Zn2CdHgS3Se (Amm2) | DFT-PBEsol | volume: 22.7 Å³ per atom
Hf<sub>2</sub>ZrB<sub>6</sub> (P6/mmm, no. 191) | PET-OMAD-S (machine-learned potential) | volume: 9.9 Å³ per atom
MgSrO<sub>2</sub> (P4/mmm, no. 123) | MS-B86bl | volume: 14.4 Å³ per atom
fcc Ir | DFT (LDA) | volume: 14.0 Å³ per atom [observed: volume 14.15 Å³/atom (diffraction)]